First-principles data

ZrSeS, atomically thin sheet; PBE; ionization potential (IP) 5.85 eV
CuClBr [#8], atomically thin sheet, 1L; PBE+D3(BJ); mean density of states in a window of roughly ±0.2 eV centred on EF 0.945 states/eV per atom
TiCoSi [#62], (001) surface plane, 3.4 Å thick film; rev-vdW-DF2 (remark: doubtful: it includes the strain energy of another functional's geometry); γ_surf 2.69 J m⁻²
Ba2ZrNbO6 [#123], neutral Li interstitial (Li_i), 30-atom simulation cell, with respect to the elemental phases; MACE-MPA-0 (machine-learned potential); formation energy E_f 1.77 eV
FeB-type HfSi [Pnma], (001) surface, 10.4 Å film; PW91 (remark: doubtful: it includes the strain energy of another functional's geometry); γ_surf 2.29 J m⁻²
In2Ga2SSe3 [#156], neutral Se-on-S antisite defect (Se_S), biaxial ε∥ = +1%, (0001) plane in the ordered lattice's basis, cell size 32 atoms; PBE+D3(BJ); mean radial shift ⟨Δr⟩ of the defect's first neighbours (negative if inward) 0.047 angstrom; largest displacement of a host atom 0.047 angstrom
Hf2Se3Te [#156], neutral Se-site vacancy (V_Se) (site 3 of 3), supercell of 24 atoms; LDA; mean density of states in a window of roughly ±0.4 eV centred on EF 0.381 states/eV per atom
bismuth antimonate [#65], (010) surface plane, 14.9 Å thick film; PBE; CBM depth below vacuum 4.76 eV
CdHgZn2Se4 [#25]; PBE; cell parameter a 4.206 angstrom; b-axis lattice constant 8.408 angstrom; lattice constant c 6.038 angstrom; density 5.908 g/cm^3; mean nearest-neighbour distance 2.546 angstrom; mean bond length at the Zn site for 4-fold coordination 2.504 angstrom
Ge3Si3N8 [#146]; r2SCAN; cell parameter a 9.365 angstrom; lattice constant c 5.750 angstrom
cupric selenide [#59], atomically thin sheet, number of layers: 2; PBE+D3; E_vac − EF 4.89 eV
NiCuZn2 [#47], (110) surface plane, 8.4 Å thick film; PBEsol; E_vac − EF 4.84 eV
galena (lead monosulfide); PBE; bulk modulus B0 53 GPa [measured: bulk modulus 52.9 GPa]
RhCo [#166], (10-10) surface plane, 6.0 Å thick film; PBEsol; E_vac − EF 4.74 eV
CsCl-type TiRu, neutral Ru-site vacancy (V_Ru), ruthenium-rich, 32 atoms/cell; SevenNet-l3i5 (machine-learned potential); formation energy E_f 2.63 eV
TaMoS3Se [#156], neutral Ta-site vacancy (V_Ta), supercell of 24 atoms; vdW-DF-C09; mean density of states in a window of roughly ±0.4 eV centred on EF 0.305 states/eV per atom